First-principles data

When neptunium diantimonide (NpSb2) [P4/nmm] is calculated with PBEsol (remark: not the ground state), the volume per atom is 25.7 A^3/atom.
We ran MACE-MPA-0 (machine-learned potential) on IrRbCsCl4Br2 [I-4m2] (+2.4% equibiaxial strain in (001)) and found that its total energy per atom referenced to zero strain is 1.986 meV/atom and its average of the two in-plane principal stresses (tension taken as positive) is 0.385 GPa.
We ran PET-OMAD-S (machine-learned potential) on GaSb [Pa-3] and found that its VRH shear modulus G is 25.05 GPa, its Hill Young's modulus EH is 63.79 GPa, its single-crystal elastic constant C11 is 80.10 GPa, its single-crystal elastic constant C12 is 30.32 GPa, its single-crystal elastic constant C44 is 25.16 GPa and its ν (Hill average) is 0.273. When GaSb (F-43m) is measured, the shear modulus is 34 GPa (polycrystal, 298 K), the Young's modulus is 85 GPa (polycrystal, 298 K) and the Poisson's ratio is 0.248 (isotropic average of measured elastic constants).
When Pd4Ag5 [Immm] is calculated with PET-MAD-S 1.6 (machine-learned potential), the volume per atom is 16.2 A^3/atom.
We ran LDA on WC-type ruthenium monoboride (at p = 6 GPa) and found that its DOS near EF (about ±0.2 eV) is 0.257 states/eV per atom and its average band velocity magnitude at EF is 6.984 10⁵ m/s.
When SnZnAg2Se2Te2 [C2] is calculated with BEEF-vdW, the formation enthalpy is -0.27 eV atom⁻¹.
We ran rev-vdW-DF2 on GaBiC [R-3m] (on the lattice of GaBiO) and found that its DOS near EF (about ±0.2 eV) is 0.515 states/eV per atom.
We ran PBE0 on AlGaS3 [Cmc21] (-2.25% equibiaxial strain in (010)) and found that its calculated lowest direct bandgap is 4.620 eV.
When Sn2Hf6As [P-62m] is calculated with r²SCAN+SOC, the formation enthalpy is -0.58 eV atom⁻¹.
We ran r2SCAN on K3TaSeTe3 [R3m] and found that its conduction-band effective mass is 1.00 m_0.
We ran r2SCAN on D019 Ir3W (+1.6% equibiaxial strain in (11-20)) and found that its volume per atom is 14.8 A^3/atom. When unstrained Ir3W (P63/mmc) is measured, the volume is 14.35 Å³/atom (diffraction).
When InGeP [P63mc] is calculated with PET-MAD-S 1.6 (machine-learned potential), the volume per atom is 22.2 A^3/atom.